formula	space group	system	functional	remark	result	experiment
RbNa₂YCl₆	R3, No. 146	-	r²SCAN	-	conduction-band effective mass 5.38 m0	-
W5MoAl2	P-4m2	-	optB88-vdW	-	mean atomic volume 15.6 Å3/atom	-
Cs₂TlCl₃	Immm, No. 71	-	r²SCAN	-	mean atomic volume 39.5 Å3/atom	-
Zr₂N₂Te	P6₃/mmc, No. 194	+2% biaxial strain in the (0001) plane, other dimensions held	r²SCAN	-	lowest optical-branch frequency at the BZ center (negative for an imaginary mode) 63.33 cm-1	-
Cu2ZnSnSe4	Pmn21	-	PET-MAD-S 1.6+D3(BJ) (machine-learned potential)	-	mean atomic volume 22.8 Å3/atom	Cu2ZnSnSe4 (I-42m): volume 22.93 Å³/atom (diffraction)
Sc₆PdAuIn₄	I4/mmm, No. 139	-	HSE06	-	average DOS within approximately ±0.4 eV of the Fermi level 0.475 states/eV per atom	-
Li₃Ga	Fm3̄m, No. 225	on the lattice of Li3Au	HSE06	-	computed band gap E_g 0.00 eV	-
Ca₂PtGaO₆	R3̄, No. 148	at 8 GPa	HSE06	without LO-TO splitting	maximum zone-center phonon frequency (no LO-TO splitting) 812 cm-1	-
AlAsO₄	I4̄, No. 82	+1% biaxial strain in the (001) plane	MS-PBEl	-	E(ε) − E(0) 0.153 meV atom⁻¹; mean in-plane stress σ_∥ (positive = tensile) 0.358 GPa	-
NbMoSiGe	Pmm2, No. 25	-	PET-OMAD-S (machine-learned potential)	-	E_form -0.32 eV atom⁻¹	-
InB₃P₂As₂	P3m1, No. 156	-	rev-vdW-DF2	-	E_form -0.11 eV atom⁻¹	-
2H-SiC	P6₃mc, No. 186	+1.2% uniaxial strain along [1-100]	LDA	-	E(ε) − E(0) 2.184 meV atom⁻¹; longitudinal stress in uniaxial tension (+) or compression (−) 5.799 GPa	-
Ta₂NbAsN₂	Amm2, No. 38	-	HSE12s	-	average DOS within approximately ±0.2 eV of the Fermi level 0.042 states/eV per atom; Hill shear modulus 190.0 GPa; E_Hill 467.4 GPa; ν_VRH 0.230; isotropic aggregate V_P 6.667 km/s; speed of sound (shear waves, polycrystal) 3.949 km/s	-
In₂BiSbS₂	Cm, No. 8	-1% uniaxial strain along [010]	rVV10	without LO-TO splitting	maximum zone-center phonon frequency (no LO-TO splitting) 249 cm-1	-
LaHTe₂	P2₁/m, No. 11	-	r²SCAN	-	E_form -1.08 eV atom⁻¹	-
D03 Ta₃W	-	-	HSE06	-	computed band gap E_g 0.00 eV	-